Simulation summary

formula  space group  functional  remark  highest-frequency Γ mode without LO–TO splitting [1/cm]  expt.
AgCl  P6₃mc  vdW-DF3-opt1  without LO-TO splitting  206  AgCl (Fm-3m): highest zone-centre phonon = 105 cm⁻¹ (290 K, far-infrared reflection)